Computed values

compound & space group & case & theory & result & experiment \\
\hline
ZrWS3Se & #6 & - & TPSS & density of states within about 0.2 eV of the Fermi energy 0.552 states/eV per atom & - \\
Sc3TlC & #221 & - & r²SCAN & length of lattice vector a 4.544 Å; theoretical density 6.218 g/cm^3; ⟨dNN⟩ 2.460 Å & a = 4.517 Å (cubic antiperovskite) \\
CaSn2Te3 & #164 & +1% biaxial strain in the (0001) plane & GLLB-SC & conduction-band effective mass 0.20 mₑ & - \\
Fe5Co2Ni & I4/mmm & +1% biaxial strain in the (001) plane & GGA-PBEsol & density of states within about 0.2 eV of the Fermi energy 0.886 states/eV per atom; spin polarisation near the Fermi level -63.79 %; maximum local spin moment 2.657 Bohr magnetons; strain energy 1.397 meV per atom; average in-plane stress (σxx + σyy)/2 (tensile > 0) 2.247 GPa & - \\
Ru4Co5 & I4/mmm & - & r²SCAN & C13 175.8 GPa; C33 343.6 GPa; C44 162.1 GPa; maximum local spin moment 1.981 Bohr magnetons; VRH Poisson's ratio 0.284; longitudinal sound velocity vl (polycrystalline) 6.019 km/s & - \\
AgCu5 & #155 & - & GGA-PBEsol & density of states within about 0.2 eV of the Fermi energy 0.329 states/eV per atom & - \\
CuMnO2 & #2 & +2% uniaxial strain along [100] & mBJ & maximum local spin moment 3.566 Bohr magnetons & unstrained CuMnO2 (triclinic, magnetically ordered, P-1): ordered moment = 3.05 μB (powder, for Mn, earlier neutron diffraction) \\
Cu2CdSiS3Te & Cm & - & r²SCAN & E_f -0.51 eV atom⁻¹ & - \\